With r²SCAN+rVV10, we obtain for KAgTe [P63/mmc] a calculated band gap of 1.0 eV.

Calculations on KTlO2 [R-3m] with HSE06 yield a calculated band gap of 2.1 eV.

Calculations on antiperovskite AlCe<sub>3</sub>N with r2SCAN yield a calculated band gap of 0.0 eV.

Calculations on Cs2AgYCl6 [Fm-3m] with HSE06 yield a calculated band gap of 5.4 eV.

With HSE06, we obtain for LuKCs<sub>2</sub>Cl<sub>6</sub> [Fm-3m] a calculated band gap of 6.7 eV.

Calculations on K2CuTaSe4 [Fddd] with an optimally tuned hybrid with spin-orbit coupling yield a calculated band gap of 3.5 eV.

Calculations on PbK<sub>2</sub>O<sub>3</sub> [Cmc2<sub>1</sub>] with HSE06 yield a calculated band gap of 2.8 eV.

Calculations on half-Heusler PtYSb with HSE06 yield a calculated band gap of 0.9 eV. Measurements on it find a band gap of 0.16 eV (high-temperature resistivity).

Calculations on RhZrSb [F-43m] with HSE06 yield a calculated band gap of 1.6 eV.

Calculations on PbRbBr<sub>3</sub> [Cmcm] with r²SCAN+rVV10 yield a calculated band gap of 3.1 eV.

With G0W0 with spin-orbit coupling, we obtain for ZnKSb [P6<sub>3</sub>/mmc] a calculated band gap of 1.3 eV.

With r²SCAN+rVV10, we obtain for RbPbI3 [Cmcm] a calculated band gap of 2.7 eV.